formula, symmetry, system, experimental value, functional, remark, result
cubic O3SrTi, No. 221, -, "shear modulus 117 GPa (perovskite, isotropic aggregate value), Young's modulus 285 GPa, C11 318 GPa (cubic, single crystal, 298 K), C12 102 GPa (single crystal), C44 122 GPa (cubic perovskite, single crystal, 300 K, resonant ultrasound spectroscopy)", PBE, -, arithmetic mean of the Voigt and Reuss shear moduli 108.8 GPa; isotropic Young's modulus in the Voigt–Reuss–Hill (VRH) scheme 268.8 GPa; elastic constant C11 313.0 GPa; elastic constant C12 97.71 GPa; elastic constant C44 109.5 GPa
B6La, No. 221, -, "Young's modulus 479 GPa (298 K), C11 453.3 GPa (single crystal, 300 K, sound velocity), C12 18 GPa (single crystal, 200 K, ultrasonic), C44 90.1 GPa (single crystal, 300 K, sound velocity), Poisson's ratio 0.2", PET-MAD-S 1.6 (machine-learned potential), -, arithmetic mean of the Voigt and Reuss shear moduli 90.97 GPa; isotropic Young's modulus in the Voigt–Reuss–Hill (VRH) scheme 220.1 GPa; elastic constant C11 297.0 GPa; elastic constant C12 40.93 GPa; elastic constant C44 72.17 GPa; ν_VRH 0.210
BP, No. 187, -, "BP (F-43m): shear modulus 136 GPa, Young's modulus 362 GPa (polycrystal, nanoindentation)", LDA, -, arithmetic mean of the Voigt and Reuss shear moduli 48.38 GPa; isotropic Young's modulus in the Voigt–Reuss–Hill (VRH) scheme 119.0 GPa; elastic constant C11 422.1 GPa; elastic constant C12 117.9 GPa; elastic constant C13 0.53 GPa
AsHgMg2P, No. 156, -, -, LDA, -, arithmetic mean of the Voigt and Reuss shear moduli 25.93 GPa; isotropic Young's modulus in the Voigt–Reuss–Hill (VRH) scheme 68.81 GPa; elastic constant C11 106.9 GPa; elastic constant C12 62.07 GPa; elastic constant C13 39.31 GPa; elastic constant C33 103.4 GPa
GaAl4P5, Imm2, -, -, GFN1-xTB (tight binding), -, arithmetic mean of the Voigt and Reuss shear moduli 37.30 GPa; isotropic Young's modulus in the Voigt–Reuss–Hill (VRH) scheme 94.31 GPa; ν_VRH 0.264; Vickers hardness predicted by an empirical model 5.633 GPa; polycrystalline P-wave velocity 6.751 km s⁻¹; vt (polycrystal) 3.822 km s⁻¹
zinc-blende AlP, -, -, Vickers hardness 9.4 GPa (zincblende), PBEsol, -, arithmetic mean of the Voigt and Reuss shear moduli 45.75 GPa; isotropic Young's modulus in the Voigt–Reuss–Hill (VRH) scheme 116.8 GPa; energy difference ΔE with respect to the wurtzite phase -3.22 meV/atom; ν_VRH 0.276; Vickers hardness predicted by an empirical model 6.909 GPa
HgZn4S4Se, R3m, -, -, Stillinger-Weber (force field), -, arithmetic mean of the Voigt and Reuss shear moduli 28.45 GPa; isotropic Young's modulus in the Voigt–Reuss–Hill (VRH) scheme 76.55 GPa; elastic constant C11 120.7 GPa; elastic constant C12 62.16 GPa; elastic constant C13 61.03 GPa; elastic constant C33 132.7 GPa
PdS2Te2Zr, No. 10, -, -, PET-OMat-S (machine-learned potential), -, arithmetic mean of the Voigt and Reuss shear moduli 19.13 GPa; isotropic Young's modulus in the Voigt–Reuss–Hill (VRH) scheme 48.42 GPa; ν_VRH 0.266; polycrystalline P-wave velocity 3.187 km s⁻¹; vt (polycrystal) 1.800 km s⁻¹; ΘD (elastic) 206.0 K
Ag2AlInTe4, No. 82, -, -, PET-MAD-S 1.6 (machine-learned potential), -, arithmetic mean of the Voigt and Reuss shear moduli 13.99 GPa; isotropic Young's modulus in the Voigt–Reuss–Hill (VRH) scheme 37.87 GPa; elastic constant C11 54.55 GPa; elastic constant C12 38.22 GPa; elastic constant C13 37.38 GPa; elastic constant C33 51.86 GPa
CCrHfN, No. 156, -, -, PET-OMat-S (machine-learned potential), -, arithmetic mean of the Voigt and Reuss shear moduli 183.3 GPa; isotropic Young's modulus in the Voigt–Reuss–Hill (VRH) scheme 454.7 GPa; elastic constant C11 517.1 GPa; elastic constant C12 146.7 GPa; elastic constant C13 161.3 GPa; elastic constant C33 676.6 GPa
2H-Si, -, -, "Si (Fd-3m): shear modulus 66.2 GPa, Young's modulus 162 GPa, microindentation hardness 11.27 GPa; Si (cubic, Fd-3m): Poisson's ratio 0.28", LDA, -, arithmetic mean of the Voigt and Reuss shear moduli 60.59 GPa; isotropic Young's modulus in the Voigt–Reuss–Hill (VRH) scheme 149.5 GPa; energy relative to the diamond cubic phase 10.89 meV/atom; ν_VRH 0.234; Vickers hardness predicted by an empirical model 9.149 GPa
TeZn, No. 216, -, "shear modulus 23.4 GPa, Young's modulus 61.3 GPa (bulk sample, nanoindentation), C44 30.8 GPa (cubic), Debye temperature 223 K", PBE+D3, -, arithmetic mean of the Voigt and Reuss shear moduli 17.43 GPa; isotropic Young's modulus in the Voigt–Reuss–Hill (VRH) scheme 46.00 GPa; elastic constant C44 23.85 GPa; vt (polycrystal) 1.793 km s⁻¹; ΘD (elastic) 193.4 K
FeSiV, No. 216, -, -, PET-OMat-S (machine-learned potential), -, arithmetic mean of the Voigt and Reuss shear moduli 69.40 GPa; isotropic Young's modulus in the Voigt–Reuss–Hill (VRH) scheme 184.0 GPa; elastic constant C11 268.6 GPa; elastic constant C12 129.0 GPa; elastic constant C44 69.13 GPa; ν_VRH 0.325
KNbO6PSr, No. 216, -, -, MACE-MPA-0 (machine-learned potential), -, arithmetic mean of the Voigt and Reuss shear moduli 90.78 GPa; isotropic Young's modulus in the Voigt–Reuss–Hill (VRH) scheme 231.3 GPa; elastic constant C11 265.4 GPa; elastic constant C12 123.1 GPa; elastic constant C44 106.9 GPa; ν_VRH 0.274
GaMg2P4V, No. 82, -, -, PET-OMAD-S (machine-learned potential), -, arithmetic mean of the Voigt and Reuss shear moduli 17.10 GPa; isotropic Young's modulus in the Voigt–Reuss–Hill (VRH) scheme 47.30 GPa; elastic constant C11 89.35 GPa; elastic constant C12 60.27 GPa; elastic constant C13 57.86 GPa; elastic constant C33 79.41 GPa
CaZrO2I2, P4mm, -, -, SevenNet-0+D3(BJ) (machine-learned potential), -, arithmetic mean of the Voigt and Reuss shear moduli 23.83 GPa; isotropic Young's modulus in the Voigt–Reuss–Hill (VRH) scheme 57.96 GPa; elastic constant C11 126.5 GPa; elastic constant C12 34.93 GPa; elastic constant C13 11.94 GPa; elastic constant C33 26.42 GPa
MoCo2, Fd-3m, -, -, PET-OMat-S (machine-learned potential), -, arithmetic mean of the Voigt and Reuss shear moduli 125.1 GPa; isotropic Young's modulus in the Voigt–Reuss–Hill (VRH) scheme 310.5 GPa; elastic constant C11 363.9 GPa; elastic constant C12 117.4 GPa; elastic constant C44 126.4 GPa; ν_VRH 0.241
Al3As4In2Sb, No. 160, -, -, PET-OMat-S+D3(BJ) (machine-learned potential), -, arithmetic mean of the Voigt and Reuss shear moduli 29.81 GPa; isotropic Young's modulus in the Voigt–Reuss–Hill (VRH) scheme 76.65 GPa; ν_VRH 0.285; Vickers hardness predicted by an empirical model 4.502 GPa; polycrystalline P-wave velocity 4.632 km s⁻¹; vt (polycrystal) 2.538 km s⁻¹
NbO8V2W, No. 65, -, -, PET-OMat-S (machine-learned potential), doubtful: it relaxed to a cell whose proportions differ from the given one's by over 8%, arithmetic mean of the Voigt and Reuss shear moduli 62.90 GPa; isotropic Young's modulus in the Voigt–Reuss–Hill (VRH) scheme 170.9 GPa
As4In5P, No. 160, -, -, SevenNet-0+D3(BJ) (machine-learned potential), -, arithmetic mean of the Voigt and Reuss shear moduli 20.55 GPa; isotropic Young's modulus in the Voigt–Reuss–Hill (VRH) scheme 54.67 GPa; ν_VRH 0.330; Vickers hardness predicted by an empirical model 3.103 GPa; polycrystalline P-wave velocity 3.869 km s⁻¹; vt (polycrystal) 1.949 km s⁻¹
SnSi5, P3m1, on the lattice of GeSi5, -, PET-OMat-S (machine-learned potential), -, arithmetic mean of the Voigt and Reuss shear moduli 47.10 GPa; isotropic Young's modulus in the Voigt–Reuss–Hill (VRH) scheme 122.5 GPa; elastic constant C11 170.4 GPa; elastic constant C12 68.80 GPa; elastic constant C13 63.59 GPa; elastic constant C33 191.5 GPa
Co3RuSi8, No. 12, -, -, GFN1-xTB (tight binding), -, arithmetic mean of the Voigt and Reuss shear moduli 32.69 GPa; isotropic Young's modulus in the Voigt–Reuss–Hill (VRH) scheme 91.88 GPa; ν_VRH 0.405; polycrystalline P-wave velocity 6.515 km s⁻¹; vt (polycrystal) 2.599 km s⁻¹; ΘD (elastic) 360.6 K
fcc Sr, -, -, "shear modulus 6.08 GPa, Young's modulus 15.6 GPa, C11 14.7 GPa (single crystal, 298 K), C12 9.9 GPa (single crystal, 298 K), C44 9.9 GPa (from measured phonon spectra), Poisson's ratio 0.28 (fcc, polycrystal, derived from measured elastic moduli)", PET-OMAD-S (machine-learned potential), -, arithmetic mean of the Voigt and Reuss shear moduli 6.41 GPa; isotropic Young's modulus in the Voigt–Reuss–Hill (VRH) scheme 16.25 GPa; elastic constant C11 14.97 GPa; elastic constant C12 9.98 GPa; elastic constant C44 11.80 GPa; ν_VRH 0.267
HfMoN3Zr, No. 156, -, -, PET-OMat-S (machine-learned potential), -, arithmetic mean of the Voigt and Reuss shear moduli 89.73 GPa; isotropic Young's modulus in the Voigt–Reuss–Hill (VRH) scheme 240.1 GPa; elastic constant C11 336.9 GPa; elastic constant C12 205.2 GPa; elastic constant C13 185.3 GPa; elastic constant C33 402.1 GPa